{"compound": "ordered Al0.5In0.5N", "space_group": "P-4m2", "method": "PET-OMat-S (machine-learned potential)", "Voigt–Reuss–Hill shear modulus [GPa]": 80.49, "aggregate Young's modulus Y (VRH) [GPa]": 205.3, "mixing enthalpy with respect to F-43m InN and F-43m AlN [meV/atom]": 62.09, "Poisson's ratio (Voigt–Reuss–Hill average)": 0.275, "longitudinal sound speed in the polycrystalline material [km/s]": 6.948, "v_t (polycrystal) [km/s]": 3.870}
{"compound": "IrPt2Pd2Ni3Si4", "space_group": "Pm", "method": "SevenNet-0 (machine-learned potential)", "Voigt–Reuss–Hill shear modulus [GPa]": 27.16, "aggregate Young's modulus Y (VRH) [GPa]": 77.83, "maximum phonon frequency at Γ (simulation cell) [1/cm]": 417.2, "mixing enthalpy with respect to Pm Pt3Pd2Ni3Si4 and Pm Ir3Pd2Ni3Si4 [meV/atom]": -8.117}
{"compound": "MgAg", "space_group": "R-3m", "method": "PET-OMAD-S (machine-learned potential)", "Voigt–Reuss–Hill shear modulus [GPa]": 23.18, "aggregate Young's modulus Y (VRH) [GPa]": 61.90, "C11 [GPa]": 106.8, "C12 [GPa]": 46.67, "C13 [GPa]": 28.43, "C33 [GPa]": 144.5}
{"compound": "lutetium pyrosilicate (Lu2Si2O7)", "space_group": "C2/m", "method": "PBEsol", "Voigt–Reuss–Hill shear modulus [GPa]": 66.04, "aggregate Young's modulus Y (VRH) [GPa]": 173.3, "measured": "Young's modulus = 198 GPa (beta (type C), ceramic, 300 K, nanoindentation)"}